DFT results

compound & symmetry & case & theory & remark & result & lab value \\
\hline
LaB2C2 & P4/mbm & +1% (001) biaxial strain & GGA-PBE & - & V/N 11.8 Å³ per atom & unstrained LaB2C2 (P4/mbm): volume 11.55 Å³/atom (diffraction) \\
PbBr2 & - & sheet & optB88-vdW & - & E_vac − E_CBM 4.51 eV & - \\
CdZnSSe & Pmm2 & - & PET-MAD-S 1.6 (machine-learned potential) & without LO-TO splitting & highest phonon wavenumber at q = 0 (without LO–TO splitting) 274 cm-1 & - \\
ZnTeO4 & Pnma & - & GGA-PBE & - & V/N 14.1 Å³ per atom & - \\